Computed values

According to r2SCAN+rVV10, tetragonal SnCdSe2 (space group P4mm) (fixed CdSnS2 cell) has a density of states N(E) averaged over approximately E_F ± 0.2 eV of 0.212 states/eV per atom and an average v_F of 3.700 10⁵ m/s.
According to PBE+D3(BJ), monoclinic PtHfS4 (space group P2/m) has a volume of 20 Å3/atom.
At the LDA level, ilmenite-type MgGeO3 (ε_[11-20] = -0.75%, uniaxial) shows a CBM effective mass of 0.36 mₑ.
According to GGA-PBEsol, Sn2Ge3S2Te3 (space group Cm) has a calculated band gap E_g of 0.2 eV.
When unstrained SiO2 (P3221) is measured, the volume is 13.03 Å³/atom (diffraction). At the Tersoff (force field) level, α-quartz SiO2 (space group P3_221) (ε_[0001] = +1.2%, uniaxial) shows a volume of 14 Å3/atom.
According to r²SCAN, cubic In (space group Pm-3m) (remark: doubtful) has an average v_F of 14.05 10⁵ m/s.
At the EAM (force field) level, tetragonal CuNiCo (space group I4mm) shows a volume of 11 Å3/atom.
According to GGA-PBEsol, rhombohedral Mg2AsI (space group R3m) has a calculated band gap E_g of 0.7 eV.
At the PET-OMat-S (machine-learned potential) level, cubic TiPbO3 (fixed BaTiO3 cell) shows a lowest optical-branch frequency at the BZ center (negative for an imaginary mode) of -253.4 1/cm.
At the GGA-PBEsol level, monoclinic ordered Ga0.5Al0.5P (space group Cm) shows a volume of 20 Å3/atom.
At the GGA-PBEsol level, CdZnSeTe (space group P3m1) shows a formation energy of -0.5 eV per atom.
According to GGA-PBE, perovskite VSrO3 (remark: doubtful) has a net magnetic moment μ of 0.1 μB/atom.